## TiHfSr2O6 in Amm2
r2SCAN results
mean atomic volume: 13 Å³ per atom

## cubic CaZrO3 in Pm-3m
WC results
mean atomic volume: 14 Å³ per atom
experiment: volume = 12.99 Å³/atom (diffraction)

## molybdenum in Im-3m
r2SCAN+rVV10 results
mean atomic volume: 16 Å³ per atom
experiment: volume = 15.59 Å³/atom (diffraction)

## Sn2CuNi in Pmma
SevenNet-l3i5 (machine-learned potential) results
mean atomic volume: 18 Å³ per atom

## GdFe4Ga2 in Pnnm
PBE+U results
mean atomic volume: 15 Å³ per atom

## CdZnO2 in R3m, +3% biaxial strain in the (10-10) plane
PET-MAD-S 1.6 (machine-learned potential) results
mean atomic volume: 14 Å³ per atom

## MoHfCN in P3m1, +3% (0001) biaxial strain
WC results
mean atomic volume: 11 Å³ per atom

## IrMnO4 in Cmmm
PBEsol results
remark: not the ground state
mean atomic volume: 10 Å³ per atom

## NiTi2Zr3Sb3 in P63/mcm
PBE results
mean atomic volume: 20 Å³ per atom

## MoSc2N2O2 in P-6m2, external pressure of 2.5 GPa
CHGNet 0.3.0 (machine-learned potential) results
mean atomic volume: 12 Å³ per atom

## Al3Hf3C5 in P63/mmc
PBEsol results
mean atomic volume: 12 Å³ per atom

## dinickel silicide in Pnma
PBEsol results
mean atomic volume: 11 Å³ per atom
experiment: volume = 10.92 Å³/atom (diffraction)